[MACE-MPA-0 (machine-learned potential)] Y2HfTiO7 (space group Cm), at 5 GPa: volume per atom = 12 Å³ per atom
[LDA] Sc2GaAlO6 (space group R3): m_e* = 2.37 m₀
[LDA] AlIn (space group P4/mmm): volume per atom = 20 Å³ per atom
[PBEsol+D3(BJ)] Cu2ZnSnSSe3 (space group Cm), (001)-plane biaxial strain: +3%, cell clamped out of plane: strain energy per atom = 17.52 meV atom⁻¹, average in-plane stress (tensile positive) = 4.221 GPa
[MACE-MPA-0 (machine-learned potential)] Li2BiNbO6 (space group R3): VRH shear modulus G = 62.84 GPa, isotropic Young's modulus in the Voigt–Reuss–Hill (VRH) scheme = 156.0 GPa, stiffness matrix element C11 = 175.8 GPa, stiffness matrix element C12 = 53.72 GPa, stiffness matrix element C13 = 63.72 GPa, stiffness matrix element C33 = 191.4 GPa
[PBE+D3(BJ)] ordered In0.5Ga0.5O (space group P-6m2): D_calc = 6.041 g cm⁻³, avg. NN distance r_NN = 2.049 angstrom, lattice parameter a = 3.308 angstrom, length of lattice vector c = 12.56 angstrom, average of the 3 shortest interatomic distances from the O site = 2.049 angstrom
[GGA-PBE] TaMo (space group Cmmm), (100)-plane biaxial strain: +2.25%, cell clamped out of plane: electronic DOS in a window of about ±0.2 eV centered on the Fermi energy = 0.783 states/eV per atom, average Fermi velocity = 6.121 10⁵ m/s, strain energy per atom = 26.25 meV atom⁻¹, average in-plane stress (tensile positive) = 10.38 GPa
[GGA-PBEsol] PbSiC2 (space group R3m): lowest Γ-point phonon frequency excluding acoustic modes (imaginary reported as negative) = 138.0 cm-1
[GGA-PBE] BaGeSi (space group R3m): theoretical electronic band gap = 0.0 eV
[GGA-PBE] GeCrTe3, 2D slab, +2% in-plane biaxial strain: largest local spin magnetic moment μ_spin = 2.880 μB, strain energy per atom = 6.459 meV atom⁻¹, avg. in-plane σ_2D (tension > 0) = 1.317 N/m
[GGA-PBEsol] Ca2SiO4 (space group P21/c): enthalpy of formation = -3.1 eV per atom; vs experimental value: formation enthalpy = -538 kcal/mol (β, single crystal, 298 K)
[PBE+D3(BJ)] AgBiPCl (space group Pmn21), under uniaxial strain of +1.5% in the [100] direction: theoretical E_g (direct) = 0.706 eV
[GGA-PBE] CaCd2As2 (space group P-3m1), biaxial ε_∥ = -1%, (0001) plane (remark: doubtful: the gap is so narrow that the bands may be inverted): m_h* (harmonic average over directions) = 0.061 m₀
[GGA-PBEsol] wurtzite MgTe (space group P63mc), +2% uniaxial strain along [1-100]: lowest Γ-point phonon frequency excluding acoustic modes (imaginary reported as negative) = 36.29 cm-1, direction-averaged optical dielectric constant = 5.580, static refractive index n(0) averaged over directions = 2.362
[SevenNet-0 (machine-learned potential)] Cu3TeS3Cl (space group R3m), biaxial ε_∥ = +1.6%, (0001) plane: volume per atom = 21 Å³ per atom; vs experimental value: unstrained Cu3TeS3Cl (R3m): volume = 20.34 Å³/atom (293 K, diffraction)
[GGA-PBE] Ba2LaCu3O7 (space group Pmmm), +3% biaxial strain in the (001) plane: lattice parameter a = 4.030 angstrom, unit-cell edge length b = 4.104 angstrom, length of lattice vector c = 11.64 angstrom, D_calc = 6.177 g cm⁻³, avg. NN distance r_NN = 2.171 angstrom, shortest Cu–X distance (X in the first shell) = 1.863 angstrom; vs experimental value: Ba2LaCu3O7 (Pmmm): a = 3.897, b = 3.934, c = 11.791 Å (X-ray powder diffraction, on the paper's own axes)